Calculated properties

Formula  Symmetry  Case  Functional  Remark  Computed smallest direct gap [eV]  experiment
KLaO$_6$Ti$_2$  Pmm2, No. 25  +1.8% shear strain between [001] and [010]  DFT-PBE  -  2.028  -
ordered Mo$_{0.5}$W$_{0.5}$S$_{0.5}$Se$_{1.5}$  P3m1, No. 156  -1.5% uniaxial strain along [0001]  rev-vdW-DF2  -  0.969  -
indium oxide fluoride (InOF)  Fddd, No. 70  +6.75% shear strain between [100] and [010]  HSE06@PBE  -  2.900  -
β-gallium(III) nitride  -  +1.2% biaxial strain in the (001) plane  PBE+D3(BJ)-ATM  -  1.510  unstrained GaN (zinc blende, F-43m): band gap 3.28 eV (direct)
Sn3S5Se  P3m1  +1% uniaxial strain along [11-20]  PBE0@PBE  -  2.562  -
cubic strontium zirconium oxide  -  +3% biaxial strain in the (111) plane  GW (G0W0@PBE)  -  4.758  -
CuAg7O4  R-3m  +2% biaxial strain in the (10-10) plane, other dimensions held  DFT-PBE  doubtful: the gap is so narrow that the bands may be crossed or inverted  0.035  -
ordered Cs$_{0.5}$Na$_{0.5}$F  R$\bar{3}$m, No. 166  -  DFT-PBE  -  5.460  -
ordered CuIn$_{0.5}$Ga$_{0.5}$O$_2$  P2/m, No. 10  -  GW (G0W0@PBEsol)  -  1.935  -
α-cristobalite silicon dioxide  P4$_1$2$_1$2, No. 92  -  DFT-PBE  -  5.531  SiO2 (P42/mnm): optical gap 8.75 eV (single crystal, 290 K, optical absorption threshold)
ordered CdTe$_{0.5}$Se$_{0.5}$  P$\bar{4}$m2, No. 115  -3.6% biaxial strain in the (110) plane, other dimensions held  HSE06@PBE  -  1.272  -
Sn3Ge5S4Se4  -  sheet  DFT-HSE06  -  1.276  -
CsRbCu2Hf2N4  I-42m  +0.5% biaxial strain in the (001) plane  HSEsol  -  1.824  -
scandium mononitride (ScN)  Fm$\bar{3}$m, No. 225  -2% uniaxial strain along [111]  rSCAN  doubtful: the gap is so narrow that the bands may be crossed or inverted  1.064  unstrained ScN (rock-salt, Fm-3m): smallest direct gap 2.1 eV
O$_5$TiW  I4mm, No. 107  -  DFT (LDA)  -  0.621  -
O$_6$SnSr$_2$Ti  P4/mmm, No. 123  on the lattice of Sr2ZrSnO6  DFT-PBEsol  -  2.133  -
InGa2AlO6  R3  +2% uniaxial strain along [0001], other dimensions held  mBJ  -  4.221  -
ordered In$_{0.5}$Ga$_{0.5}$As  Aem2, No. 39  -1.5% uniaxial strain along [001]  DFT-r2SCAN  -  0.394  unstrained In0.5Ga0.5As (alloy, F-43m): band gap 0.75 eV
ordered In$_{0.5}$Al$_{0.5}$As$_{0.5}$Sb$_{0.5}$  Pmm2, No. 25  -  HSE06@PBE  -  0.761  -
magnesia (MgO)  -  +0.75% uniaxial strain along [110]  GW (G0W0@PBE)  -  6.801  unstrained MgO (Fm-3m): band gap 7.7 eV (direct, optical)
Cs2PbCdCl6  P4/mmm  +1% biaxial strain in the (001) plane, other dimensions held  HSE06@PBE  -  3.135  -
BaO$_6$PbTi$_2$  P4/mmm, No. 123  -  PBE+U  -  2.356  -
ordered Hg$_{0.5}$Zn$_{0.5}$S  R3m, No. 160  at 6 GPa  DFT-PBE  -  0.516  -
ordered Mg$_{0.5}$Cd$_{0.5}$S  R$\bar{3}$m, No. 166  -1.5% biaxial strain in the (0001) plane  TASK  -  3.128  -
Cl$_6$TeTl$_2$  Fm$\bar{3}$m, No. 225  +1.5% biaxial strain in the (001) plane, other dimensions held  DFT (LDA)  -  2.452  -
ordered Sn$_{0.75}$Si$_{0.25}$O$_2$  P2/m, No. 10  -  HSE06@PBE  -  3.302  -
ordered LiTa$_{0.5}$Nb$_{0.5}$O$_3$  Fm$\bar{3}$m, No. 225  -  GW (G0W0@PBE)  -  2.901  -
ordered Cd$_{0.2}$Zn$_{0.8}$S  I$\bar{4}$m2, No. 119  on the lattice of CdZn4Se5  DFT-r2SCAN  -  1.633  Cd0.2Zn0.8S (alloy, F-43m): band gap 3.25 eV (film, 190 nm, optical absorption)
Pb3Ti2SnO9  Cm  -  optB86b-vdW  -  2.632  -
ordered W$_{0.5}$Mo$_{0.5}$O$_3$  Pmm2, No. 25  at 10 GPa  DFT-PBE  -  0.573  -
CaSrF4  P4/nmm  -  HSE06@PBE  -  7.618  -
tungsten(IV) oxide (WO$_2$)  -  nanosheet  DFT-HSE06  -  2.648  -